Within BLYP, cubic perovskite PbSnO3 (Pm-3m) is found to have an average volume per atom of 15.0 Å^3/atom. Experimentally, PbSnO3 (Fd-3m) has a volume of 15.39 Å³/atom (diffraction). FeGeRh (P-62m, No. 189) (sheared by +2.25% between the [11-20] and [1-100] axes) was studied in LAK, where its average DOS within approximately ±0.2 eV of the Fermi level equals 0.488 states/eV per atom, its spin polarisation in the vicinity of the Fermi level equals -64.49 % and its largest local spin magnetic moment μ_spin equals 3.143 μB. Within GGA-PBEsol, PbS3SeW (P3m1, No. 156) (fixed SnWS3Se cell) is found to have an average DOS within approximately ±0.2 eV of the Fermi level of 0.641 states/eV per atom. Within GGA-PBE, HfNZr (Pmn2_1, No. 31) (fixed ZrTiN cell) is found to have an average DOS within approximately ±0.2 eV of the Fermi level of 0.459 states/eV per atom. rock-salt PbSe (Fm-3m) was studied in GGA-PBEsol, where its polycrystalline longitudinal sound velocity equals 3.359 km/s, its vt (polycrystal) equals 1.906 km/s and its θD from the mean sound velocity equals 207.1 K. Experimentally, it has a longitudinal speed of sound of 3200 m/s (300 K, ultrasonic pulse-echo), a transverse speed of sound of 1760 m/s, or 1.76 km/s (NaCl type) and a Debye temperature of 138 K (200 K, calorimetric). Within r²SCAN, Fe4Pt (R-3m, No. 166) (fixed Fe4Co cell) is found to have an average DOS within approximately ±0.2 eV of the Fermi level of 0.508 states/eV per atom, a spin polarisation in the vicinity of the Fermi level of -49.32 % and a largest local spin magnetic moment μ_spin of 2.823 μB. Within GGA-PBE, As2FeMnO6 (Cm, No. 8) is found to have an E_f of -1.25 eV atom⁻¹. Within GGA-PBEsol, NiO2Sr (Cmcm, No. 63) (FM) is found to have an average DOS within approximately ±0.4 eV of the Fermi level of 0.419 states/eV per atom, a spin polarisation in the vicinity of the Fermi level of -21.35 % and a largest local spin magnetic moment μ_spin of 0.322 μB.